| compound | symmetry | system | theory | remark | result | experimental value |
|---|---|---|---|---|---|---|
| W4Mo | C2/m | +0.8% biaxial strain in the (100) plane | DFT-PBEsol | - | longest Mo bond length in the first coordination shell 2.758 Å; strain along the (100) plane normal -0.658 % | - |
| NaLaAl2As2 | Pm, monoclinic | - | DFT-PBE | - | mean distance between the sodium site and the 5 closest atoms 2.899 Å | - |
| Ta4Co7Ag | C2/m, monoclinic | - | PET-OMat-S (machine-learned potential) | - | bulk modulus B_0 203 GPa | - |
| Ti6GaBSb | P-6, hexagonal | 16 GPa | DFT-PBE | - | average volume per atom 14.5 Å³ per atom | - |
| ZnSnPBi | Pmm2 | - | DFT-PBEsol | - | N(E) within ~0.2 eV of E_F 0.185 states/eV per atom; average electron speed at the Fermi level 4.099 10⁵ m/s | - |
| Dy3EuPd4Ge4 | Pmmn, orthorhombic | - | PBE+U | - | a-axis lattice constant 4.456 Å; b 14.26 Å; c-axis lattice parameter 7.638 Å | - |
| FeCo2Pt | Cm, monoclinic | - | SevenNet-l3i5 (machine-learned potential) | - | G_H 61.57 GPa; polycrystalline Young's modulus (Hill) 167.0 GPa | - |
| TiMoRu2 | P4/mmm, tetragonal | - | DFT-PBE | - | N(E) within ~0.2 eV of E_F 0.732 states/eV per atom; average electron speed at the Fermi level 4.532 10⁵ m/s | - |
| Ga2CO | P-6m2 | - | MACE-MPA-0 (machine-learned potential) | - | ΔE_f -0.32 eV/atom | - |
| BiI | Fm-3m, cubic | - | PBE+D3(BJ) | - | N(E) within ~0.2 eV of E_F 0.818 states/eV per atom; average electron speed at the Fermi level 10.53 10⁵ m/s; relative total energy (C2/m phase taken as zero) 530.1 meV/atom | - |
| SnSi3O8 | P3m1, trigonal | - | PBE0@PBE | - | theoretical smallest valence-to-conduction band gap at the same k-point 5.748 eV | - |
| Bi2O2Se | I4/mmm, tetragonal | - | DFT-HSE06 | - | theoretical band-gap energy 1.00 eV | - |
| TaVO5 | P2_1/m, monoclinic | +3% (010) biaxial strain | LAK | - | theoretical smallest valence-to-conduction band gap at the same k-point 2.145 eV | - |
| Hf2ZrGeO8 | Cmmm, orthorhombic | - | MACE-MPA-0 (machine-learned potential) | - | ΔE_f -3.12 eV/atom | - |
| BaSrZr2O6 | Pmm2, orthorhombic | +3% uniaxial deformation along [001], cell otherwise fixed | DFT-PBEsol | - | total energy per atom referenced to zero strain 8.443 meV/atom; uniaxial stress (+ tensile, − compressive) 5.578 GPa | - |
| Co3Pt2Ni3 | P-4m2, tetragonal | -1% (001) biaxial strain | DFT-PBEsol | - | a-axis lattice constant 3.575 Å; c-axis lattice parameter 7.248 Å; ρ_calc 13.32 g cm⁻³; ⟨d_NN⟩ 2.528 Å; min. Co–1NN distance 2.528 Å; longest Co bond length in the first coordination shell 2.553 Å | - |
| AgCuHgI4 | P222 | -2% biaxial strain in the (001) plane | GFN1-xTB (tight binding) | - | theoretical band-gap energy 2.97 eV | - |
| h-GaTe | - | - | PBE0@PBE | - | theoretical band-gap energy 1.25 eV | GaTe (P63/mmc): smallest direct gap = 1.45 eV (film, optical transmission) |
| Ti2Si3C5 | P3m1, trigonal | - | DFT-r2SCAN | doubtful | conduction-band effective mass 1.45 mₑ | - |
| Ca2ZrPbO6 | P4/mmm, tetragonal | - | DFT (LDA) | - | theoretical band-gap energy 2.29 eV | - |
| Ni2InSb | Fm-3m | at 4 GPa | DFT-PBE | - | N(E) within ~0.2 eV of E_F 0.496 states/eV per atom; average electron speed at the Fermi level 4.683 10⁵ m/s | - |
| NaLi3H8N4 | C2, monoclinic | 3 GPa | DFT-r2SCAN | - | average volume per atom 7.9 Å³ per atom | - |
| In2AlP2As | P3m1, trigonal | - | DFT-r2SCAN | - | average volume per atom 24.8 Å³ per atom | - |
| Si2GeO6 | C2 | +2.25% biaxial strain in the (001) plane, other dimensions held | revPBE+D3(BJ) | - | conduction-band effective mass 0.57 mₑ | - |